PET-OMat-S (machine-learned potential) run on hexagonal InCu6Cd in No. 187 finished: bulk modulus = 108 GPa
PET-OMat-S (machine-learned potential) run on orthorhombic Co2Rh3V3 in No. 71 finished: bulk modulus = 214 GPa
MACE-MPA-0 (machine-learned potential) run on trigonal Ga3Fe2 in No. 164 finished: bulk modulus = 108 GPa
GGA-PBEsol run on hexagonal InTi4N2S in No. 187 finished: bulk modulus = 170 GPa
MACE-MPA-0 (machine-learned potential) run on rhombohedral MoVTi3N5 in No. 160 finished: bulk modulus = 257 GPa
r²SCAN run on rhombohedral ordered Mg0.5Cd0.5 in No. 166 finished: bulk modulus = 47 GPa
GAM run on trigonal ZnCd5S4Te2 in No. 156 finished: bulk modulus = 40 GPa
HSE run on tetragonal WV3C4 in No. 123 finished: bulk modulus = 359 GPa
MACE-MPA-0 (machine-learned potential) run on monoclinic Ta3Zn2O8 in No. 12 finished: bulk modulus = 108 GPa
GGA-PBEsol run on InAlNSb in P21/m finished: bulk modulus = 53 GPa
GGA-PBEsol run on orthorhombic NiCe in No. 63 finished: bulk modulus = 66 GPa [measured: bulk modulus 25 GPa (295 K, powder X-ray diffraction under pressure)]
CHGNet 0.3.0 (machine-learned potential) run on trigonal cadmium metavanadate (CdV2O6) in No. 162 finished: bulk modulus = 102 GPa